Calculated properties

## ZrAl3-type Pd₃In, +1% biaxial strain in the (001) plane, other dimensions held
DFT (PBEsol) results
calculated band gap Eg: 0.0 eV

## Cu₄CoAl₅ (space group P4/mmm)
rMS-RPBEl results
calculated band gap Eg: 0.0 eV

## NaCl-type GaTe, +1% uniaxial strain along [110], other dimensions held
LAK results
calculated band gap Eg: 0.0 eV
experiment: unstrained GaTe (monoclinic layered, C2/m): band gap = 1.66 eV (photoluminescence)

## LiLa₂AgO₂Se₂ (space group P4̄m2)
DFT (PBEsol) results
calculated band gap Eg: 2.0 eV